PbHfO3 (R3m), -0.75% biaxial strain in the (0001) plane by HSE06 → volume 14.1 Å³/atom [lab value: unstrained PbHfO3 (Pbam): volume = 14.12 Å³/atom (diffraction)]
TaWSe₂Te₂ (P3m1), +1% (0001) biaxial strain by rVV10 → calculated band gap 0.00 eV
YGaN₂ (P4̄m2) by HSE06@PBE → calculated band gap 1.54 eV
LaLuY2O6 (Pm), +1% uniaxial strain along [100] by r²SCAN → energy relative to the unstrained cell 0.533 meV/atom, uniaxial stress, positive in tension 1.221 GPa
SrGeTa₂O₈ (C2/m) by r²SCAN (remark: without LO-TO splitting) → highest zone-center phonon 944 cm-1
MgPt₂Si₂ (C2/m) by HSE12 → calculated band gap 0.00 eV
MgGa₂HfO₆ (R3) by AK13 → electron effective mass 0.48 m_e
ordered In₀.₅Ga₀.₅As₀.₂₅P₀.₅Sb₀.₂₅ (P2), external pressure of 0.5 GPa by r²SCAN → longest distance from As to its first shell of neighbours 2.617 Å, change in volume -0.764 %
Mg₃GeN (Pm3̄m) by TM → formation energy -0.49 eV/atom
Ga₂TeSSe (Cc) by LAK → calculated smallest direct gap 2.329 eV
ordered Cd₀.₂Hg₀.₄Zn₀.₄Se (R3m) by r²SCAN → lattice constant a 4.204 Å, lattice constant c 52.09 Å, density 6.494 g/cm³, mean distance to the nearest neighbour 2.550 Å, shortest distance from Se to its first shell of neighbours 2.441 Å, longest distance from Se to its first shell of neighbours 2.651 Å
Ca₃CdO₄ (Pm3̄m) by r2SCAN+D3(BJ) → electron effective mass 0.27 m_e
MgCO₃ (P321), ε = +2% along [0001], all other strain components zero by B1WC → calculated band gap 6.53 eV
Cd₂AsI (I4̄2d) by PET-OMAD-S (machine-learned potential) → volume 33.0 Å³/atom
SO₃ (P2₁/c) by rVV10 → calculated band gap 4.74 eV
D03 Fe₃Ge by r2SCAN+rVV10 → density of states within about 0.2 eV of the Fermi level 0.758 states/eV per atom, mean Fermi velocity 3.704 10⁵ m/s, spin polarisation near the Fermi level -49.21 %, largest spin moment on one atom 2.694 μB [lab value: Fe3Ge (Pm-3m): ordered moment = 2.2 μB (for Fe, magnetization and Mossbauer spectroscopy)]